When Sc3InAl2N6 [No. 8] is calculated with DFT-PBEsol, the average volume per atom is 10.5 Å3/atom.
We ran PBEsol+U on MgZnRh4O8 [No. 216] and found that its average volume per atom is 10.9 Å3/atom.
We ran DFT-PBE on In2AlN3 [No. 12] and found that its average volume per atom is 11.7 Å3/atom.
When CaMgNH [I-4m2] is calculated with PET-OMat-S (machine-learned potential), the average volume per atom is 13.5 Å3/atom.
When HfTi2Ta3N6 [No. 25] (+1.5% strain applied along the [001] axis) is calculated with DFT (r2SCAN), the average volume per atom is 10.5 Å3/atom.
We ran DFT (r2SCAN) on Ag2CuSn [No. 187] (12 GPa) and found that its average volume per atom is 16.3 Å3/atom.
When Cd2I3Cl [No. 166] is calculated with vdW-DF-cx, the average volume per atom is 33.5 Å3/atom.
We ran PET-OMat-S (machine-learned potential) on Hf3SiO8 [P2/m] and found that its average volume per atom is 11.5 Å3/atom.
We ran SevenNet-l3i5 (machine-learned potential) on TiTaAl2 [No. 156] (under biaxial strain of +1.2% in the (0001) plane) and found that its average volume per atom is 17.3 Å3/atom.
When rhombohedral AgTaO3 [No. 161] is calculated with vdW-DF-C09, the average volume per atom is 12.1 Å3/atom. When it is measured, the volume is 12.10 Å³/atom (diffraction).
We ran SevenNet-0 (machine-learned potential) on BaHgPb [C2/m] and found that its average volume per atom is 34.9 Å3/atom.
We ran DFT (LDA) on V [Im-3m] and found that its average volume per atom is 12.5 Å3/atom. Experiment gives it a volume of 13.85 Å³/atom (300 K, diffraction).
When HfZr2TiO8 [No. 6] (under biaxial strain of -2.4% in the (001) plane) is calculated with PET-MAD-S 1.6 (machine-learned potential), the average volume per atom is 11.0 Å3/atom.
When W2MoO9 [No. 65] (under biaxial strain of +1.5% in the (100) plane) is calculated with DFT-PBEsol, the average volume per atom is 15.3 Å3/atom.
We ran r2SCAN+D3(BJ) on Al8Te4Se3S [P3m1] (-1.2% biaxial strain in the (0001) plane) and found that its average volume per atom is 27.0 Å3/atom.
When NaCdSb [Pnma] (+2.4% biaxial strain in the (100) plane) is calculated with SevenNet-0 (machine-learned potential), the average volume per atom is 28.5 Å3/atom.
When Mg4ReN4 [P-43m] is calculated with DFT-PBEsol, the average volume per atom is 12.4 Å3/atom.
We ran DFT-PBEsol on CsTlNb2O7 [No. 123] (4 GPa) and found that its average volume per atom is 14.7 Å3/atom.
When CdZnAsBr [R3m] is calculated with DFT-PBEsol, the average volume per atom is 28.2 Å3/atom.
We ran DFT-PBE on IrNiGeSi [No. 26] and found that its average volume per atom is 14.3 Å3/atom.
We ran r2SCAN+D3(BJ) on Rb2SnBrClI4 [No. 107] and found that its average volume per atom is 38.9 Å3/atom.
We ran DFT (r2SCAN) on WMo2 [No. 164] and found that its average volume per atom is 15.7 Å3/atom.
We ran DFT-PBE on CaHfNi2C2 [No. 115] (under biaxial strain of -3% in the (001) plane) and found that its average volume per atom is 14.0 Å3/atom.
When Cd3HgSeSTe2 [No. 156] is calculated with MACE-MPA-0 (machine-learned potential), the average volume per atom is 32.6 Å3/atom.
When Ag4Cu3Al [No. 25] (under biaxial strain of +3% in the (100) plane) is calculated with DFT (LDA), the average volume per atom is 14.6 Å3/atom.
When rutile WO2 [P42/mnm] is calculated with DFT-PBEsol, the average volume per atom is 11.0 Å3/atom. Experimentally, WO2 (P21/c) has a volume of 11.09 Å³/atom (diffraction).
When Y2AlN3 [No. 164] (8 GPa) is calculated with PET-OMat-S (machine-learned potential), the average volume per atom is 12.1 Å3/atom.
We ran PET-MAD-S 1.6 (machine-learned potential) on GaAl7As4Sb4 [No. 8] (under biaxial strain of -1.5% in the (100) plane) and found that its average volume per atom is 25.5 Å3/atom.
When LiMnPO4 [Pnma] (-1.2% biaxial strain in the (001) plane) is calculated with DFT-PBE, the average volume per atom is 10.9 Å3/atom. In the lab, unstrained LiMnPO4 (Pnma) shows a volume of 10.81 Å³/atom (diffraction).
When Mo4S4SeTe3 [P3m1] is calculated with rev-vdW-DF2, the average volume per atom is 20.8 Å3/atom.
When Zn2SeS [No. 115] is calculated with DFT-PBEsol, the average volume per atom is 20.8 Å3/atom.
We ran PET-OMat-S (machine-learned potential) on Nb2CN [Imm2] and found that its average volume per atom is 11.4 Å3/atom.